Calculated properties

Crystal & Space group & System & observed & Functional & Result \\
\hline
Mo-W compound MoW$_7$ & Im$\bar{3}$m, No. 229 & - & - & rVV10 & DOS near E$_F$ (about ±0.2 eV) 0.471 states/eV per atom \\
rhombohedral BaTiO3 & R3m & at 7.5 GPa & BaTiO3 (R3m) at ambient pressure: a = 5.654, c = 6.954 Å (diffraction); BaTiO3 (tetragonal, P4mm) at ambient pressure: density = 5.9988 g/cm³ (single crystal, 298 K) & DFT-PBEsol & cell parameter a 5.548 Å; lattice constant c 6.798 Å; calculated density 6.409 g/cm^3; mean NN distance 2.084 Å; longest Ti–neighbour distance in the first coordination sphere 2.007 Å; volume change -4.792 % \\